Simulation summary

rutile GeO2 [P4_2/mnm] by DFT-HSE06 => lattice constant a 4.407 Å, c lattice constant 2.864 Å, density 6.247 g/cc, mean nearest-neighbour distance 1.873 Å, average bond length from Ge to its 6 closest atoms 1.885 Å [measured: a = 4.4, c = 2.87 Å (C4 (rutile) type), density 6.24 g/cm³ (tetragonal)]
rock-salt CdS [Fm-3m] by DFT-r2SCAN => lattice constant a 5.460 Å, density 5.897 g/cc, mean nearest-neighbour distance 2.730 Å, average bond length from Cd to its 6 closest atoms 2.730 Å [measured: a = 5.464 Å (powder); CdS (greenockite, hexagonal, P63mc): density 4.82 g/cm³]
Zr6CN2 [P-31m] by DFT-PBEsol => lattice constant a 5.649 Å, c lattice constant 5.279 Å, density 6.684 g/cc, mean nearest-neighbour distance 2.263 Å, average bond length from Zr to its 3 closest atoms 2.266 Å
omega-phase Ti by DFT-r2SCAN => lattice constant a 4.570 Å, c lattice constant 2.824 Å, density 4.667 g/cc, mean nearest-neighbour distance 2.701 Å, average bond length from Ti to its 11 closest atoms 2.898 Å [measured: a = 4.598 Å; Ti (α, hexagonal, P63/mmc): density 4.5 g/cm³]